First-principles data

tetragonal potassium cadmium phosphide KCd₄P₃ (P4/mmm) was studied in DFT-r2SCAN, where its density equals 4.84 g/cm³ and its cohesive energy equals 2.17 eV/atom.

Sr8Fe2P2S7 (C2/m) was studied in r2SCAN+rVV10, where its volume equals 24.9 Å³ per atom.

Within r2SCAN+rVV10, rhombohedral Y₂SbAs (R-3m) is found to have a density of 5.78 g/cm³, an energy above competing phases of 21 meV/atom, a cohesive energy of 5.23 eV/atom and a states at Fermi level of 0.11 per eV per atom.

Rb2LiVO4 (Cmc21) was studied in DFT-r2SCAN, where its calculated least direct gap equals 4.43 eV.

When KF (Fm-3m) is measured, the band gap is 10.9 eV. Within DFT-HSE06, rocksalt potassium fluoride is found to have a calculated least direct gap of 8.39 eV.

Within r2SCAN+U, tetragonal rubidium nickel palladium fluoride Rb₂NiPdF₆ (P4/mmm) is found to have a volume of 14.7 Å³ per atom.

Measurements on Rb2TcF6 (P-3m1) find a volume of 16.21 Å³/atom (200 K, diffraction). Within DFT-r2SCAN, trigonal rubidium technetium fluoride Rb₂TcF₆ (P-3m1) is found to have a volume of 16.4 Å³ per atom.

NiRuF6 (R-3) was studied in DFT-HSE06, where its calculated band gap equals 2.43 eV.

Within r2SCAN+U, rhombohedral barium yttrium iron oxide Ba₃Y₂Fe₃O₁₂ (R3) is found to have a formation energy of -2.53 eV per atom.

Ta4BP (I422) was studied in DFT-r2SCAN, where its formation energy equals -0.65 eV per atom.

GdBO3 (P21/c) was studied in DFT-PBE, where its calculated band gap equals 2.64 eV.

Within DFT-r2SCAN, rhombohedral Mn₂Sr₃Sb₂Te₂ (R3m) is found to have a formation energy of -1.24 eV per atom.